Computed values

Within r2SCAN meta-GGA, tetragonal InHCl [No. 139] is found to have a lowest optical phonon at the zone centre (negative if imaginary) of 26.09 cm⁻¹.
monoclinic K3Y2LuTe6 [No. 12] was studied in GGA-PBEsol, where its energy of formation equals -1.37 eV/atom.
Within GGA-PBEsol, trigonal Ca3LaAl8 [No. 156] (remark: without LO-TO splitting) is found to have a top optical phonon of 326 cm-1.
Within optB88-vdW, tetragonal HfTiAl2 [No. 123] (remark: without LO-TO splitting) is found to have a top optical phonon of 299 cm-1.
trigonal PbSi3Ge4 [No. 156] was studied in PET-OMat-S (machine-learned potential), where its volume equals 24.4 Å³/atom.
tetragonal Y2BiO2 [No. 139] was studied in AM05, where its density of states within about 0.2 eV of the Fermi level equals 0.119 states/eV per atom.
rock-salt indium phosphide [No. 225] was studied in GGA-PBEsol, where its bulk modulus equals 85 GPa. In experiments on it, the bulk modulus is 130 GPa (NaCl, high-pressure phase, extrapolated to zero pressure, ADXD).
Within MS-PBEl, L10 ZnPt (using the MnPt cell parameters) is found to have a density of states within about 0.4 eV of the Fermi level of 0.254 states/eV per atom.
Within HSE06 hybrid DFT, scheelite-type LuVO4 [I41/a] is found to have a calculated smallest direct gap of 4.332 eV. Measurements on LuVO4 (I41/amd) find a band gap of 3.76 eV (optical absorption).
PbZrO3 [P21/m] was studied in r2SCAN meta-GGA, where its mean distance from Zr to its 5 nearest neighbours equals 2.123 Å.
monoclinic Mg2Cd2Hg2Te3S3 [No. 5] was studied in PET-MAD-S 1.6 (machine-learned potential), where its energy of formation equals -0.74 eV/atom.
Within GGA-PBEsol, BeZn3S2Se2 [R3m] (remark: without LO-TO splitting) is found to have a top optical phonon of 582 cm-1.
tetragonal Cu5NiSn2 [No. 139] was studied in GGA-PBEsol, where its density of states within about 0.4 eV of the Fermi level equals 0.382 states/eV per atom and its highest zone-centre vibration of the computed cell equals 234.7 cm⁻¹.
Within SOGGA, tetragonal CdSiN2 [No. 122] (-2.4% (001) biaxial strain) is found to have a static permittivity of 10.4.
Na3ScO3 [Pm-3m] was studied in OFR2, where its mean electron mass equals 0.40 m_e.
Within PET-OMat-S (machine-learned potential), delafossite ScCuO2 [R-3m] is found to have a lowest optical phonon at the zone centre (negative if imaginary) of 130.6 cm⁻¹.
orthorhombic ZnSbS [No. 31] was studied in r2SCAN meta-GGA, where its energy of formation equals -0.33 eV/atom.
Within GGA-PBEsol, monoclinic CsRbH4N2 [No. 6] is found to have an elastic Debye temperature of 197.9 K.
Within r2SCAN meta-GGA, cubic Mg3HgS4 [No. 215] (4 GPa) is found to have a lowest optical phonon at the zone centre (negative if imaginary) of 47.81 cm⁻¹, a mean lattice thermal conductivity at 300 K of 4.129 W/(m K) and a mean lattice thermal conductivity at 300 K with a single isotope of each element of 4.196 W/(m K).
rhombohedral Ga4AlN4As [No. 160] was studied in r2SCAN meta-GGA, where its lowest optical phonon at the zone centre (negative if imaginary) equals 56.51 cm⁻¹.
Within GGA-PBEsol, tetragonal Sc2AgIn [No. 123] (1 GPa) is found to have a density of states within about 0.2 eV of the Fermi level of 0.889 states/eV per atom and a mean Fermi velocity of 2.830 10⁵ m/s.
tetragonal Nb2PtAu [No. 123] was studied in rSCAN (remark: doubtful), where its density of states within about 0.2 eV of the Fermi level equals 0.624 states/eV per atom and its mean Fermi velocity equals 4.801 10⁵ m/s.
tetragonal CaTi2Au3 [No. 123] was studied in DFT-LDA, where its net moment equals 0.07 μB/atom.
LaRh3Al2 [P6/mmm] (on the lattice of LaAg3Al2) was studied in GGA-PBEsol, where its Drude plasma energy (mean over directions) equals 4.931 eV, its Drude plasma energy (in the basal plane) equals 3.447 eV, its Drude plasma energy (along c) equals 7.014 eV, its resistivity times mean free path, ρλ (mean over directions) equals 10.68 10⁻¹⁶ Ω m², its resistivity times mean free path, ρλ (in the basal plane) equals 18.29 10⁻¹⁶ Ω m² and its resistivity times mean free path, ρλ (along c) equals 5.827 10⁻¹⁶ Ω m².